We ran DFT (PBE) on ordered Mg₀.₅Zn₀.₅Se (R3̄m, rhombohedral) and found that its volume is 20.2 Å3/atom.

When MoTaSe₄ (Pmmn, orthorhombic) is calculated with PBE+D3(BJ), the volume is 20.4 Å3/atom.

When YSr₂SbO₆ (Fm3̄m, cubic) is calculated with DFT (PBE), the volume is 14.7 Å3/atom.

We ran PBE+D3(BJ) on SnCdO₂ (P4mm, tetragonal) and found that its volume is 17.0 Å3/atom.

We ran rSCAN on vanadium mononitride (VN) (P6₃/mmc, hexagonal) and found that its volume is 8.6 Å3/atom. When VN (Fm-3m) is measured, the volume is 8.79 Å³/atom (diffraction).

When GaInSc₄N₆ (C2/m, monoclinic) ((001)-plane biaxial strain: -1.5%) is calculated with DFT (PBE), the volume is 11.3 Å3/atom.

We ran DFT (LDA) on YSiGeNbS₈ (I4̄m2, tetragonal) ((001)-plane biaxial strain: -2%) and found that its volume is 20.4 Å3/atom.

We ran PBE+D3(BJ) on WSTe (P6̄m2, hexagonal) and found that its volume is 20.4 Å3/atom.

We ran DFT (PBE) on FeCo (P6̄m2, hexagonal) and found that its volume is 10.3 Å3/atom. Measurements on FeCo (Pm-3m) find a volume of 11.66 Å³/atom (diffraction).

When 33R-carborundum (uniaxially strained by +1% along [11̄00]) is calculated with PET-MAD-S 1.6+D3(BJ) (machine-learned potential), the volume is 10.3 Å3/atom. Experiment gives unstrained SiC (P3m1) a volume of 10.35 Å³/atom (diffraction).

When ordered Si₀.₅Ge₀.₂₅Sn₀.₂₅ (R3m, rhombohedral) is calculated with rSCAN, the volume is 24.4 Å3/atom.

We ran DFT (PBE) on tungsten diphosphide (WP₂) (C2/m, monoclinic) (at 6 GPa) and found that its volume is 14.4 Å3/atom. In the lab, WP2 (C2/m) at ambient pressure shows a volume of 14.60 Å³/atom (diffraction).

We ran SCAN on bcc gold and found that its volume is 17.0 Å3/atom. Measurements on Au (Fm-3m) find a volume of 16.88 Å³/atom (293 K, diffraction).

When ordered GaP₀.₅Sb₀.₅ (P4̄m2, tetragonal) is calculated with DFT (PBE), the volume is 25.1 Å3/atom.

We ran DFT (PBE) on orthorhombic tridymite (silicon dioxide) (C222₁, orthorhombic) (uniaxially strained by +1% along [001]) and found that its volume is 15.9 Å3/atom. In the lab, unstrained SiO2 (C2221) shows a volume of 15.08 Å³/atom (diffraction).

We ran PET-OMat-S (machine-learned potential) on InAuLa (P6̄2m, hexagonal) and found that its volume is 25.9 Å3/atom. When InAuLa (P-62m) is measured, the volume is 24.79 Å³/atom (diffraction).

When Ga2AlAs3 (I-4m2) is calculated with PET-OMat-S+D3(BJ) (machine-learned potential), the volume is 22.9 Å3/atom.

When GaIn₅P₅Sb (P3m1, trigonal) is calculated with PET-MAD-S 1.6 (machine-learned potential), the volume is 26.1 Å3/atom.

When Y2Sc2InN5 (Cm) is calculated with PET-OMat-S (machine-learned potential), the volume is 13.2 Å3/atom.

When zinc silicon nitride (ZnSiN₂) (P3m1, trigonal) is calculated with LAK, the volume is 10.7 Å3/atom.

We ran DFT (LDA) on HfSiS (P4/nmm) and found that its volume is 15.8 Å3/atom. In experiments on it, the volume is 16.52 Å³/atom (diffraction).

We ran DFT (PBEsol) on ordered Ge₀.₅Si₀.₅O₂ (Fmmm, orthorhombic) (at 12 GPa) and found that its volume is 17.7 Å3/atom.

We ran DFT (PBEsol) on ordered Sn₀.₂Si₀.₈C (R3m, rhombohedral) ((101̄0)-plane biaxial strain: -1.5%) and found that its volume is 11.1 Å3/atom.

We ran DFT (LDA) on fcc aluminium and found that its volume is 15.8 Å3/atom. Measurements on Al (Fm-3m) find a volume of 16.60 Å³/atom (diffraction).

We ran DFT (PBEsol) on α-elemental boron (uniaxially strained by +1.5% along [11̄00]) and found that its volume is 7.2 Å3/atom. Experimentally, unstrained B (R-3m) has a volume of 7.32 Å³/atom (diffraction).

We ran PET-OMAD-S (machine-learned potential) on SnGeSc₄Te₈ (C222, orthorhombic) ((001)-plane biaxial strain: +1%) and found that its volume is 29.3 Å3/atom.

When AlBN₂ (P6̄m2, hexagonal) is calculated with vdW-DF-cx, the volume is 11.7 Å3/atom.

When MnNaK₄O₄ (Pmmn, orthorhombic) is calculated with PBE+U, the volume is 19.6 Å3/atom.

When Cd4S3Se (Pmm2) (+0.8% biaxial strain in the (001) plane) is calculated with DFT (PBE), the volume is 27.0 Å3/atom.

We ran PBE+D3(BJ) on ZrHfS₂TeSe (Pm, monoclinic) ((001)-plane biaxial strain: -3.6%) and found that its volume is 23.3 Å3/atom.

When GeBi2Sb2Se7 (P3m1) is calculated with rev-vdW-DF2, the volume is 27.0 Å3/atom.

We ran DFT (PBEsol) on isoferroplatinum (Pt₃Fe) (remark: not the ground state) and found that its volume is 14.3 Å3/atom. In experiments on it, the volume is 14.42 Å³/atom (diffraction).